Calculated properties

RhAl (R-3m) was studied in PET-OMat-S (machine-learned potential), where its V/N equals 14.2 Å³/atom. MoAg (Cmmm) was studied in LDA, where its N(E) within ~0.2 eV of E$_{F}$ equals 0.670 states/eV per atom and its Fermi-surface average of v$_{F}$ equals 5.791 10⁵ m/s. Within PBE, a 2D form of rubidium iodide is found to have a CBM depth below vacuum of 1.60 eV. A 2D form of Sb$_{2}$SeTe$_{2}$ was studied in PBE, where its electron effective mass m* equals 0.10 m_0. MoRe$_{3}$S$_{4}$Te$_{4}$ (#160) was studied in PBE (remark: doubtful), where its N(E) within ~0.4 eV of E$_{F}$ equals 0.254 states/eV per atom. In2Ga2Se3Te (P3m1) was studied in SevenNet-0+D3(BJ) (machine-learned potential), where its elastic modulus C$_{44}$ equals 5.82 GPa. NbW$_{3}$S$_{4}$Se$_{4}$ (#6) (ε_[010] = -0.75%, uniaxial) was studied in PBE+D3(BJ), where its N(E) within ~0.4 eV of E$_{F}$ equals 0.257 states/eV per atom, its E(ε) − E(0) equals 0.708 meV per atom and its σ (uniaxial, tension positive) equals -1.502 GPa. Within EAM (force field), Mg$_{3}$Al$_{4}$ (#12) (under biaxial strain of +2% in the (001) plane, other dimensions fixed) (remark: doubtful: it relaxed to a cell whose proportions differ from the given one's by over 8%) is found to have an E(ε) − E(0) of 4.650 meV per atom and a ⟨σ$_{∥}$⟩ (tension positive) of 1.899 GPa. tin(IV) oxide (#180) was studied in WC, where its electron effective mass m* equals 0.36 m_0. Experimentally, SnO2 (P42/mnm) has an electron mass of 0.3 m_e (density-of-states). Within r²SCAN, ordered Sn$_{0.3}$Si$_{0.7}$ (#119) is found to have a formation energy from the elements of 0.14 eV/atom. CaIrO3-type Ga2O3 (Cmcm) was studied in MACE-MPA-0 (machine-learned potential), where its V/N equals 9.6 Å³/atom. Experiment gives Ga2O3 (C2/m) a volume of 10.44 Å³/atom (273 K, diffraction). Mg$_{2}$Ge$_{2}$N$_{3}$Cl$_{3}$ (#146) was studied in HSE06, where its computed direct band gap equals 3.114 eV. GeTi2O6 (C2) was studied in MS2, where its computed direct band gap equals 4.116 eV. ordered Sc$_{0.5}$Al$_{0.5}$N (#12) was studied in PBE, where its harmonic average of the effective mass of holes over crystal directions equals 0.476 m_0. Li$_{2}$BiAsF$_{12}$ (#2) (ε$_{biax}$ = +1.6% in the (001) plane) was studied in r²SCAN (remark: doubtful), where its harmonic average of the effective mass of holes over crystal directions equals 9.011 m_0. Within SCAN, CsKCa$_{2}$Sb$_{2}$ (#47) is found to have a N(E) within ~0.2 eV of E$_{F}$ of 0.242 states/eV per atom. Within EAM (force field), AlCu (#166) (ε_[0001] = +2.4%, uniaxial) (remark: without LO-TO splitting) is found to have a top zone-centre optical mode of 298 1/cm. SrTi$_{2}$HfO$_{6}$ (#123) was studied in MACE-MPA-0 (machine-learned potential) (remark: without LO-TO splitting), where its top zone-centre optical mode equals 775 1/cm. Within PBEsol, tiemannite (mercury(II) selenide) (ε$_{biax}$ = +1.2% in the (111) plane) is found to have a V/N of 29.4 Å³/atom. Experiment gives unstrained HgSe (F-43m) a volume of 28.07 Å³/atom (diffraction). Sr4AuInN2 (Amm2, No. 38) was studied in PBEsol, where its V/N equals 24.1 Å³/atom. CdSnHg$_{2}$Se$_{4}$ (#47) was studied in WC (remark: doubtful: it includes the strain energy of another functional's geometry), where its formation energy from the elements equals -0.38 eV/atom. Within SCAN, stannite-type copper zinc tin sulphide is found to have a computed direct band gap of 0.282 eV. BaSr$_{2}$Ti$_{3}$O$_{9}$ (#164) was studied in LDA, where its harmonic average of the effective mass of holes over crystal directions equals 1.123 m_0. Within PBEsol, RuGe2 (Cmce) (+2% biaxial strain in the (001) plane) is found to have a V/N of 16.2 Å³/atom.